DFT results

crystal; space group; system; functional; result; experiment
monoclinic N3SO2F; Cc; -; r2SCAN+D4; heat of formation -0.5 eV per atom; -
tetragonal potassium calcium tin oxide K2CaSnO4; I-4; -; DFT (r2SCAN); heat of formation -2.1 eV per atom; -
monoclinic lithium nickel chromium oxide Li3Ni4CrO8; C2/m; -; DFT (r2SCAN); cell volume per atom 9 Å³/atom; -
orthorhombic strontium lead oxide Sr2PbO4; Pbam; -; DFT (r2SCAN); computed smallest direct gap 2.06 eV; optical gap 1.75 eV (roughly, at room temperature, by diffuse reflectance, on a powder)
cubic MnBa2TeO6; Fm-3m; transition: Néel; r2SCAN linear response, Monte Carlo; AFM transition temperature T_N from linear-response Jij 48 K; Néel temperature 20 K
TlBa2UO6; Fm-3m; no spin; r2SCAN+U; heat of formation -2.7 eV per atom; -
CsPb2; P63/mmc; -; DFT (r2SCAN); cell volume per atom 45 Å³/atom; -
tetragonal lithium magnesium gallium hydride LiMgGaH6; P4_2nm; -; hybrid DFT (HSE06); computed smallest direct gap 3.18 eV; -
Ag2ZnHfTe4; P-42m; -; DFT (r2SCAN); heat of formation -0.5 eV per atom; -
hexagonal intermetallic PuHg2; P6/mmm; -; hybrid DFT (HSE06); net magnetic moment μ 0.0 μB/atom; -
Sr9ZnO10; C2/m; no spin; r2SCAN+U; heat of formation -2.9 eV per atom; -
triclinic NbLiI2Br4; P1; -; HSEsol; computed band gap 1.7 eV; -
monoclinic strontium zirconium ruthenium oxide Sr4ZrRu3O12; P2_1/c; -; DFT (r2SCAN); heat of formation -2.4 eV per atom; -
monoclinic intermetallic Ca2PdPt2Be; C2/m; -; DFT (PBEsol); net magnetic moment μ 0.0 μB/atom; -
V2Mo; Fmmm; -; DFT (r2SCAN); net magnetic moment μ 0.0 μB/atom; -
monoclinic potassium calcium zirconium selenide K2CaZrSe4; C2/m; gap: HSE06; the Bethe-Salpeter equation (on r2SCAN's bands, from HSE06's gap); first optically allowed excitonic transition energy (using the HSE06 bandgap) 1.32 eV; -